We ran GGA-PBE on orthorhombic CaCdPI [Pmm2, no. 25] (at 1 GPa) and found that its a is 4.496 Å, its b is 4.719 Å, its unit-cell parameter c is 6.776 Å, its density ρ is 3.585 g/cc and its ⟨d$_{NN}$⟩ is 2.694 Å.
We ran rVV10 on Ge2VPS5 [P3m1] and found that its density of states at the Fermi level is 0.578 states/eV per atom, its spin polarization P close to the Fermi level is 76.54 % and its largest on-site spin moment is 1.628 Bohr magnetons.
When hexagonal Ti [P6/mmm, no. 191] is calculated with EAM (force field), the volume per atom is 18.1 Å³/atom. In the lab, Ti (P63/mmc) shows a volume of 17.66 Å³/atom (diffraction).
When cubic Mn-Fe-Co compound MnFeCo$_{6}$ [Fm$\bar{3}$m, no. 225] is calculated with r²SCAN, the density of states within about 0.2 eV of the Fermi energy is 0.664 states/eV per atom, the spin polarization P close to the Fermi level is -58.99 %, the C$_{11}$ is 166.7 GPa, the C$_{12}$ is 175.1 GPa, the C$_{44}$ is 105.6 GPa and the largest on-site spin moment is 3.326 Bohr magnetons.
We ran GGA-PBE on orthorhombic ordered CsSnBr$_{1.5}$I$_{1.5}$ [Pmmm, no. 47] (+1.5% biaxial strain in the (001) plane, other dimensions held) and found that its ⟨d$_{NN}$⟩ is 3.297 Å, its minimum first-shell coordination distance d$_{min}$ of Cs is 4.246 Å and its largest Cs–ligand distance in the first coordination shell is 4.545 Å.
When rhombohedral ordered Sc$_{0.5}$Al$_{0.5}$N [R$\bar{3}$m, no. 166] is calculated with HSEsol (remark: doubtful: it includes the strain energy of another functional's geometry), the energy difference ΔE with respect to the Cm ordered configuration is -28.29 meV atom⁻¹.
When CdZn2Se2Te [Imm2] is calculated with GGA-PBE, the calculated bandgap energy is 0.00 eV.
When delafossite PrCuO$_{2}$ (+2% uniaxial strain along [1-100], other dimensions held) is calculated with GGA-PBE, the ⟨d$_{NN}$⟩ is 1.972 Å, the minimum first-shell coordination distance d$_{min}$ of O is 1.828 Å and the largest O–ligand distance in the first coordination shell is 1.828 Å.
When CrFeNi2 [Pmmm] is calculated with MACE-MPA-0 (machine-learned potential), the arithmetic mean of the Voigt and Reuss shear moduli is 103.5 GPa, the VRH-averaged elastic modulus E is 262.0 GPa, the highest Gamma-point phonon wavenumber of the calculated cell is 287.7 cm⁻¹, the VRH Poisson's ratio is 0.265, the longitudinal wave velocity of the polycrystalline aggregate is 6.274 km s⁻¹ and the polycrystalline transverse sound velocity is 3.547 km s⁻¹.
When rhombohedral lead zinc selenide PbZnSe$_{2}$ [R3m, no. 160] (on the lattice of PbCdSe2) is calculated with DFT-LDA, the hole effective mass (harmonic mean over directions) is 0.666 m_e.
When a 2D sheet of BiSbSeTe$_{2}$ (+2% biaxial strain in its plane) is calculated with r2SCAN+D3(BJ) (remark: doubtful), the VBM depth below vacuum is 5.40 eV.
When GaAl2B2N5 [Cm] (+1% uniaxial strain along [001]) is calculated with SevenNet-l3i5 (machine-learned potential), the E$_{strain}$ is 0.786 meV atom⁻¹ and the uniaxial stress (tension positive) is 2.885 GPa.
When AuGaSSe [R3m] (on the lattice of InGaSSe) is calculated with PBE+D3(BJ), the density of states within about 0.2 eV of the Fermi energy is 0.684 states/eV per atom and the mean Fermi velocity ⟨v$_{F}$⟩ is 3.966 10⁵ m/s.
We ran PBE+U on cubic barium iron niobium oxide Ba$_{2}$FeNbO$_{6}$ [Fm$\bar{3}$m, no. 225] and found that its E$_{form}$ is -2.93 eV/atom.
We ran GGA-PBE on antifluorite Na$_{2}$Te (+2.4% uniaxial strain along [111]) and found that its volume per atom is 33.4 Å³/atom. Measurements on unstrained Na2Te (Fm-3m) find a volume of 32.42 Å³/atom (diffraction).
We ran r²SCAN on V4CN3 [P3m1] (-0.75% uniaxial strain along [11-20]) and found that its density of states within about 0.2 eV of the Fermi energy is 0.667 states/eV per atom, its E$_{strain}$ is 0.221 meV atom⁻¹ and its uniaxial stress (tension positive) is -0.900 GPa.
When orthorhombic LiHS [Pmc2$_{1}$, no. 26] (-3% uniaxial strain along [010]) is calculated with GGA-PBEsol, the largest H–ligand distance in the first coordination shell is 1.359 Å and the avg. transverse strain ε$_{T}$ is 0.553 %.
When BaSrZrTiO6 [Pmm2] is calculated with PBE+U, the calculated smallest direct gap is 3.237 eV.
We ran GGA-PBEsol on orthorhombic PbSiC$_{2}$ [Pmm2, no. 25] and found that its E$_{form}$ is 0.85 eV/atom.
When tetragonal yttrium nickel titanium oxide Y$_{2}$NiTiO$_{6}$ [P4/mmm, no. 123] is calculated with GGA-PBE (remark: not the ground state), the density of states within about 0.2 eV of the Fermi energy is 0.192 states/eV per atom and the spin polarization P close to the Fermi level is 5.03 %.
We ran LAK on ScGe2SbTe5 [P3m1] (remark: doubtful: it includes the strain energy of another functional's geometry) and found that its E$_{form}$ is -0.29 eV/atom.
We ran MACE-MPA-0+D3(BJ) (machine-learned potential) on monoclinic gallium aluminum oxide GaAlO$_{3}$ [Cm, no. 8] (+2% uniaxial strain along [010]) and found that its E$_{strain}$ is 3.498 meV atom⁻¹ and its uniaxial stress (tension positive) is 5.488 GPa.
We ran GGA-PBE on WRuO4 [Cmmm] and found that its volume per atom is 11.1 Å³/atom.
We ran WC on hexagonal NiSe (at 2.5 GPa) and found that its density of states within about 0.2 eV of the Fermi energy is 0.632 states/eV per atom and its mean Fermi velocity ⟨v$_{F}$⟩ is 4.166 10⁵ m/s.